In3GaP3As (Pm), -1.5% biaxial strain in the (001) plane by PET-OMAD-S+D3(BJ) (machine-learned potential) (remark: without LO-TO splitting) -> top zone-centre optical mode 363 1/cm
PbO$_2$ (I4/m), -1.5% uniaxial strain along [110] by DFT-r2SCAN (remark: without LO-TO splitting) -> top zone-centre optical mode 630 1/cm; vs experimental value: unstrained PbO2 (P42/mnm): highest zone-centre phonon = 653 cm⁻¹ (Raman)
HfAuNiCu (Pmmm) by DFT-PBEsol (remark: without LO-TO splitting) -> top zone-centre optical mode 199 1/cm
Sr$_2$CuO$_4$ (I4/mmm), at 4 GPa by PET-MAD-S 1.6 (machine-learned potential) (remark: without LO-TO splitting) -> top zone-centre optical mode 602 1/cm
Ir$_3$Si$_2$ (P$\bar{3}$m1) by DFT-PBEsol (remark: without LO-TO splitting) -> top zone-centre optical mode 388 1/cm
Ca$_6$HfSe$_2$S$_6$ (Fm$\bar{3}$m) by HISS+SOC (remark: without LO-TO splitting) -> top zone-centre optical mode 316 1/cm
ScGaAl$_2$N$_4$ (P3m1) by DFT-PBEsol (remark: without LO-TO splitting) -> top zone-centre optical mode 759 1/cm
AuZn5 (P-62m), at 10 GPa by DFT-HSE06 (remark: without LO-TO splitting) -> top zone-centre optical mode 236 1/cm
Co$_3$Ga$_2$Ge (Cmmm), +3.6% shear strain between [100] and [001] by DFT-r2SCAN (remark: without LO-TO splitting) -> top zone-centre optical mode 273 1/cm
BiPO4 (I41/a) by PET-OMAD-S (machine-learned potential) (remark: without LO-TO splitting) -> top zone-centre optical mode 930 1/cm; vs experimental value: BiPO4 (P21/c): highest zone-centre phonon = 1076 cm⁻¹ (FTIR of powder)
RaAs$_2$O$_6$ (P$\bar{3}$1m) by PET-MAD-S 1.6 (machine-learned potential) (remark: without LO-TO splitting) -> top zone-centre optical mode 712 1/cm
CaPb$_3$Se$_4$ (Cmmm) by DFT-PBEsol (remark: without LO-TO splitting) -> top zone-centre optical mode 177 1/cm